## Y2Pt2Cu in Immm
r²SCAN results
rigidity modulus: 34.4 GPa
tensile modulus: 94.3 GPa
Poisson's ratio σ: 0.37
calculated density: 10.4 g cm⁻³
bulk modulus: 123 GPa
A^U: 1.3

## MnAsSe4 in C2/m
r²SCAN+rVV10 results
rigidity modulus: 20.7 GPa
tensile modulus: 52.5 GPa
Poisson's ratio σ: 0.27
calculated density: 5.55 g cm⁻³
bulk modulus: 30.6 GPa
A^U: 4.6

## Lu₂Te₄O₁₁ in C2/c, monoclinic
r²SCAN results
rigidity modulus: 43.7 GPa
tensile modulus: 107 GPa
Poisson's ratio σ: 0.23
calculated density: 7.16 g cm⁻³
bulk modulus: 59.2 GPa
A^U: 1.3

## TaPt₂ intermetallic in Cmcm, orthorhombic
r²SCAN results
rigidity modulus: 85.2 GPa
tensile modulus: 231 GPa
Poisson's ratio σ: 0.35
calculated density: 19.6 g cm⁻³
bulk modulus: 264 GPa
A^U: 2.1

## cristobalite-type BAsO₄
r²SCAN results
rigidity modulus: 47.0 GPa
tensile modulus: 111 GPa
Poisson's ratio σ: 0.18
calculated density: 3.63 g cm⁻³
bulk modulus: 55.5 GPa
A^U: 0.88
measured: density = 3.64 g/cm³ (tetragonal, 298 K), bulk modulus = 49 GPa (powder, high-pressure X-ray diffraction)

## Y₄Rh₃Zn intermetallic in Pmmm, orthorhombic
r²SCAN results
rigidity modulus: 41.1 GPa
tensile modulus: 109 GPa
Poisson's ratio σ: 0.32
calculated density: 7.39 g cm⁻³
bulk modulus: 101 GPa
A^U: 0.03

## C10H18N2O7 in Pc
r²SCAN+rVV10 results
rigidity modulus: 10.9 GPa
tensile modulus: 28.1 GPa
Poisson's ratio σ: 0.29
calculated density: 1.65 g cm⁻³
bulk modulus: 22.7 GPa
A^U: 0.38

## La₈Ag₂Zn intermetallic in C2/m, monoclinic
r²SCAN results
rigidity modulus: 13.5 GPa
tensile modulus: 35.4 GPa
Poisson's ratio σ: 0.31
calculated density: 6.65 g cm⁻³
bulk modulus: 31.5 GPa
A^U: 1.0

## K4B10O15(OH)4 in C2/c
r²SCAN results
rigidity modulus: 20.7 GPa
tensile modulus: 52.3 GPa
Poisson's ratio σ: 0.26
calculated density: 2.34 g cm⁻³
bulk modulus: 34.7 GPa
A^U: 1.4

## LaPd₂Al₉ intermetallic in I4₁/amd, tetragonal
r²SCAN results
rigidity modulus: 43.3 GPa
tensile modulus: 114 GPa
Poisson's ratio σ: 0.31
calculated density: 4.79 g cm⁻³
bulk modulus: 101 GPa
A^U: 0.49

## Ni8Pt2Si in C2/m
r²SCAN results
rigidity modulus: 81.1 GPa
tensile modulus: 218 GPa
Poisson's ratio σ: 0.34
calculated density: 11.7 g cm⁻³
bulk modulus: 229 GPa
A^U: 1.1

## HfNb₁₁ intermetallic in Cmmm, orthorhombic
r²SCAN results
rigidity modulus: 24.4 GPa
tensile modulus: 69.7 GPa
Poisson's ratio σ: 0.43
calculated density: 9.06 g cm⁻³
bulk modulus: 165 GPa
A^U: 3.0

## LaPt2Cu in R-3m
r²SCAN results
rigidity modulus: 54.9 GPa
tensile modulus: 147 GPa
Poisson's ratio σ: 0.34
calculated density: 13.4 g cm⁻³
bulk modulus: 150 GPa
A^U: 0.37

## calcium tin oxide (CaSnO₃) in C2/c, monoclinic
r²SCAN results
rigidity modulus: 78.8 GPa
tensile modulus: 204 GPa
Poisson's ratio σ: 0.30
calculated density: 5.49 g cm⁻³
bulk modulus: 166 GPa
A^U: 0.19
measured: CaSnO3 (Pnma): shear modulus = 89.3 GPa (powder, ultrasonic interferometry), bulk modulus = 163 GPa (high-pressure diffraction); CaSnO3 (perovskite type, Pnma): density = 5.572 g/cm³ (X-ray cell volume)

## Sc₆AgIn₅ intermetallic in Cmmm, orthorhombic
r²SCAN results
rigidity modulus: 35.4 GPa
tensile modulus: 91.5 GPa
Poisson's ratio σ: 0.29
calculated density: 6.02 g cm⁻³
bulk modulus: 74.0 GPa
A^U: 1.9

## Fe₂Tb₂Si₂C in C2/m, monoclinic
r²SCAN results
rigidity modulus: 77.8 GPa
tensile modulus: 188 GPa
Poisson's ratio σ: 0.21
calculated density: 7.49 g cm⁻³
bulk modulus: 107 GPa
A^U: 0.46